Calculated properties

ordered TiPtGe0.5Si0.5 in R3m, rhombohedral by DFT-HSE06 => theoretical lowest direct band-gap energy E_dir 2.028 eV
orthorhombic potassium metaniobate, under +2.25% shear between [001] and [100] by evGW0@r2SCAN => theoretical lowest direct band-gap energy E_dir 4.782 eV
zirconium triselenide (ZrSe3) in P21/m, monoclinic by HSE06+D3(BJ) => theoretical lowest direct band-gap energy E_dir 1.076 eV
Mg3VO4 in P2/c, monoclinic by DFT-HSE06 => theoretical lowest direct band-gap energy E_dir 3.364 eV, highest spin moment of any atom 2.348 μB
Mg2Cd4S3Se3 in P3m1, trigonal, biaxially strained by +2% in the (0001) plane by r2SCAN0 => theoretical lowest direct band-gap energy E_dir 3.019 eV
Al2BAs3 in Imm2, +1% biaxial strain in the (100) plane by HSE03 => theoretical lowest direct band-gap energy E_dir 1.554 eV, E_strained − E_unstrained 2.632 meV atom⁻¹, average in-plane stress (σxx + σyy)/2 (tensile > 0) 2.145 GPa
ScKF4 in P4/mmm, tetragonal, in the ScAgF4 lattice by DD-PBE0 => theoretical lowest direct band-gap energy E_dir 10.88 eV
Fr2Li3I2Br3 in C2/m, monoclinic by optB86b-vdW => theoretical lowest direct band-gap energy E_dir 3.879 eV
ordered CdS0.25Se0.75 in Pm, monoclinic, biaxially strained by -1.6% in the (001) plane by evGW0@r2SCAN => theoretical lowest direct band-gap energy E_dir 1.526 eV
Ba2BiTaO6 in C2/m, monoclinic, biaxially strained by +2% in the (100) plane by DD-RSH-CAM => theoretical lowest direct band-gap energy E_dir 4.239 eV [measured: Ba2BiTaO6 (R-3): band gap 3.2 eV (film, 40 nm, optical absorption)]
kesterite AgCuZnSnSe4 by GW (G0W0 from HSE06) => theoretical lowest direct band-gap energy E_dir 0.787 eV [measured: AgCuZnSnSe4 (alloy, I-4): band gap 1.12 eV (film)]
Pb6SSe5 in C2/m, monoclinic, biaxially strained by +0.5% in the (100) plane by HISS => theoretical lowest direct band-gap energy E_dir 0.918 eV, E_strained − E_unstrained 0.369 meV atom⁻¹, average in-plane stress (σxx + σyy)/2 (tensile > 0) 0.411 GPa
SrHfP2O8 in C2/m, monoclinic by HISS => theoretical lowest direct band-gap energy E_dir 7.574 eV
AgAuBr2Cl2 in P-1, triclinic by TASK => theoretical lowest direct band-gap energy E_dir 0.654 eV
RbPbIrH6 in F-43m, cubic by DFT (LDA) => theoretical lowest direct band-gap energy E_dir 1.922 eV
ordered Ga0.5Al0.5N in R3m, rhombohedral by DD-r2SCANH => theoretical lowest direct band-gap energy E_dir 4.623 eV